First-principles data

PET-OMAD-S (machine-learned potential) predicts that MgGeN2 (R3m) has a volume of 12 Å³ per atom.
DFT (PBE) predicts that BaPbO₂S (P4/mmm, tetragonal) (at 10 GPa) has a density of states at the Fermi level of 0.239 states/eV per atom.
DFT (PBE) gives ScGaO3 (R32) (+2.4% biaxial strain in the (0001) plane) (remark: without LO-TO splitting) a highest zone-center phonon of 596 cm⁻¹.
PET-OMAD-S (machine-learned potential) gives Pb₆SSe₂Te₃ (C2/m, monoclinic) a shear modulus (Hill average) of 21.61 GPa and a Young's modulus (Hill average) of 56.01 GPa.
In the lab, Sc (P63/mmc) shows a volume of 25.00 Å³/atom (diffraction). SevenNet-0 (machine-learned potential) gives beta-scandium a volume of 25 Å³ per atom.
DFT (r2SCAN) predicts that TiSiC₂ (P6₃mc, hexagonal) (on the lattice of HfSiC2) has a computed band gap of 1.5 eV.
DFT (LDA) predicts that Y2InGaSe6 (P-6m2) has a volume of 26 Å³ per atom.
DFT (PBEsol) predicts that InAlP2 (F-43m) has a density of 3.708 g/cm³, a mean distance to the nearest neighbour of 2.419 Å, a lattice constant a of 11.34 Å and a mean distance from the P site to its 4 nearest neighbours of 2.458 Å.